Calculated properties

We ran DFT-PBEsol on Fe3RuY2 (R-3m, No. 166) and found that its bulk modulus K is 134 GPa. We ran DFT-r2SCAN on the (111) surface of Li2RuNbO6 (P2/c) (remark: perhaps lowered by a distortion) and found that its γ_surf is 1.00 J m⁻². When B3BiSc4 (P3, No. 143) is calculated with DFT-r2SCAN, the theoretical band gap is 0.00 eV. We ran r2SCAN+rVV10 on KNaAg2Te2 (C2/m) and found that its formation energy per atom is -0.64 eV atom⁻¹. We ran r2SCAN+rVV10 on (ClO2F)2·HF (P1, No. 1) and found that its theoretical band gap is 3.59 eV. We ran r2SCAN+U on Cu2MoO5 (I4_1/a, No. 88) and found that its formation energy per atom is -1.31 eV atom⁻¹. When Cr2Te4Zn (Fd-3m, No. 227) is calculated with DFT-HSE06, the theoretical lowest direct bandgap is 0.52 eV. When Cd5F4H6O8Pb (P1, No. 1) is calculated with r2SCAN+rVV10, the net spin moment is 0.00 Bohr magnetons per atom. We ran derived from a Pourbaix diagram (r2SCAN, with tabulated energies of ions and oxides) on cobalt diphosphide (Pa-3, No. 205) and found that its worst-case Pourbaix instability ΔG_pbx normalised per cobalt atom (pH = 0, E = −0.2 to 0.2 V) is 7.17 eV. We ran r2SCAN+U on Sr4Co3RuO12 (Pnnm) (remark: the magnetic order is undecided) and found that its net spin moment is 0.65 Bohr magnetons per atom. We ran DFT-r2SCAN on Ga3N2 (P3m1) and found that its formation energy per atom is -0.48 eV atom⁻¹. When KMoO2 (R-3m, No. 166) is calculated with r2SCAN+U, the modulus of rigidity is 57 GPa and the elastic modulus (E) is 146 GPa.